DFT results

When β1-Ni3Si is calculated with DFT (PBEsol), the cell volume per atom is 10.4 A^3/atom.
We ran DFT (PBEsol) on BeZnGe2N4 (No. 82) and found that its lowest zone-center optical phonon frequency (negative if imaginary) is 196.9 cm⁻¹, its lattice thermal conductivity (κ_xx + κ_yy + κ_zz)/3 at room temperature is 50.03 W/(m K), its lattice thermal conductivity perpendicular to the c axis at room temperature is 47.31 W/(m K), its lattice contribution to the c-axis thermal conductivity at room temperature is 55.49 W/(m K) and its isotopically pure lattice thermal conductivity κ_pure at room temperature, averaged over x, y and z is 59.25 W/(m K).
When Al4PBiSb2 (P-4m2) is calculated with DFT (PBEsol), the Debye temperature Θ_D from the average sound velocity is 283.3 K.
We ran hybrid DFT (HSE06) on Y4Ru3Pd (No. 123) and found that its second-order elastic constant C33 is 205.2 GPa, its second-order elastic constant C44 is 42.24 GPa, its Poisson's ratio (Voigt–Reuss–Hill average) is 0.304, its longitudinal wave velocity of the polycrystalline aggregate is 4.763 km s⁻¹, its v_t (polycrystal) is 2.526 km s⁻¹ and its Debye temperature Θ_D from the average sound velocity is 310.8 K.
When InGa3P2Sb2 (Pm) (-4.5% uniaxial strain along [100]) is calculated with DFT (PBEsol) (remark: without LO-TO splitting), the top zone-centre optical mode is 356 cm⁻¹.
When Hf2Mn3Fe (No. 166) ([0001] axis strained uniaxially by -1%) is calculated with optB86b-vdW, the near-Fermi-level density of states (DOS, window half-width ≈ 0.2 eV) is 0.973 states/eV per atom, the spin polarization ratio near the Fermi energy is 10.25 % and the largest on-site spin moment is 1.433 μB.
We ran WC on K2NiF4-type Ca2SiO4 (shear strain of +4.5% between the [001] and [100] directions) and found that its total energy per atom referenced to zero strain is 7.189 meV per atom and its shearing stress is 4.797 GPa.
When SnCSi3 (No. 8) is calculated with DFT (r2SCAN) (remark: doubtful: the cell and its end members may not have kept one structure), the energy of mixing ΔE_mix (reference states: Sn2Si3 and C2Si3, both in space group Cm) is -29.19 meV per atom.
We ran rVV10 on LiH2N (No. 113) and found that its cell volume per atom is 7.6 A^3/atom. Measurements on LiH2N (I-4) find a volume of 8.15 Å³/atom (diffraction).
When CuAgAl2S2Se2 (P1) is calculated with HLE17, the directionally averaged hole effective mass (harmonic mean) is 0.959 mₑ.
We ran DFT (PBEsol) on PbSbO2F (No. 11) and found that its cell volume per atom is 18.1 A^3/atom.
When LiNbO3-type ZnGeO3 (R3c) (+1.8% shear strain between [1-100] and [11-20]) is calculated with DFT (r2SCAN), the total energy per atom referenced to zero strain is 1.183 meV per atom and the shearing stress is 2.221 GPa.
We ran r2SCAN+rVV10 on CaAt2 (No. 164) and found that its calculated E_g is 3.57 eV.
We ran DFT (PBEsol) on CaCuO2 (No. 123) (ε_biax = +1.6% in the (110) plane) and found that its λ is 0.121 and its electron mean free path at room temperature is 28.55 nm.
When HIrSSe (No. 160) is calculated with PBE0, the calculated direct band gap is 3.390 eV.
We ran DFT (PBEsol) on NaPbTlBr6 (P312) and found that its cell volume per atom is 33.5 A^3/atom.
When AlP (No. 136) is calculated with DFT (r2SCAN), the lowest zone-center optical phonon frequency (negative if imaginary) is 53.45 cm⁻¹, the lattice thermal conductivity (κ_xx + κ_yy + κ_zz)/3 at room temperature is 53.66 W/(m K), the lattice thermal conductivity perpendicular to the c axis at room temperature is 45.71 W/(m K), the lattice contribution to the c-axis thermal conductivity at room temperature is 69.56 W/(m K) and the isotopically pure lattice thermal conductivity κ_pure at room temperature, averaged over x, y and z is 53.66 W/(m K). Experiment gives AlP (F-43m) a thermal conductivity of 0.9 W/(cm K) (300 K). Experiment gives AlP (zincblende, F-43m) a thermal conductivity of 90 W/(m K) (298 K).
When ZnCdSSe (No. 8) is calculated with PET-OMat-S (machine-learned potential), the heat of formation is -0.68 eV per atom.
When Al8P3As4Sb (No. 6) is calculated with DFT (PBEsol), the cell volume per atom is 22.6 A^3/atom.
We ran r2SCAN+rVV10 on Au5Cu (No. 123) and found that its near-Fermi-level density of states (DOS, window half-width ≈ 0.2 eV) is 0.255 states/eV per atom.
When B4AsP3 (P-43m) is calculated with PET-OMAD-S (machine-learned potential), the longitudinal wave velocity of the polycrystalline aggregate is 9.384 km s⁻¹, the v_t (polycrystal) is 5.888 km s⁻¹ and the Debye temperature Θ_D from the average sound velocity is 842.4 K.
We ran SevenNet-l3i5 (machine-learned potential) on VGaRu2 (No. 123) and found that its heat of formation is -0.32 eV per atom.
When ordered Si0.5Ge0.5 (No. 186) (ε_biax = +0.5% in the (10-10) plane) is calculated with DFT (PBEsol), the total energy per atom referenced to zero strain is 0.614 meV per atom and the ⟨σ_∥⟩ (tension positive) is 0.919 GPa.
We ran r2SCAN+D3(BJ) on PdNb2S4Se2 (No. 12) and found that its near-Fermi-level density of states (DOS, window half-width ≈ 0.4 eV) is 0.158 states/eV per atom and its highest Γ-point phonon frequency of the simulation cell is 380.7 cm⁻¹.